We ran PET-OMat-S (machine-learned potential) on rhombohedral ZrPtNi$_{3}$Pd (R3m) and found that its volume is 13.9 A^3/atom.

We ran HSE06 hybrid DFT on tetragonal PbCdSTe (I-4m2) and found that its volume is 27.7 A^3/atom.

We ran DFT (PBEsol) on Rb3KCu2P2 (Pm) and found that its volume is 27.6 A^3/atom.

When tetragonal scheelite lutetium niobate is calculated with MACE-MPA-0 (machine-learned potential), the volume is 12.2 A^3/atom.

We ran DFT (PBEsol) on MnFe4 (C2/m) (+3.6% biaxial strain in the (001) plane) and found that its volume is 11.5 A^3/atom.

When orthorhombic ordered BaHf$_{0.5}$Zr$_{0.5}$F$_{6}$ (C222) (+1.5% (100) biaxial strain) is calculated with HSE06 hybrid DFT, the volume is 15.4 A^3/atom.

We ran BEEF-vdW on cubic Pd$_{3}$CuO (Pm-3m) and found that its volume is 14.8 A^3/atom.

When monoclinic C$_{6}$H$_{6}$O$_{4}$ (P2$_{1}$) (4 GPa) is calculated with SevenNet-0+D3(BJ) (machine-learned potential), the volume is 7.8 A^3/atom. Measurements on C6H6O4 (P21) at ambient pressure find a volume of 9.73 Å³/atom (173 K, diffraction).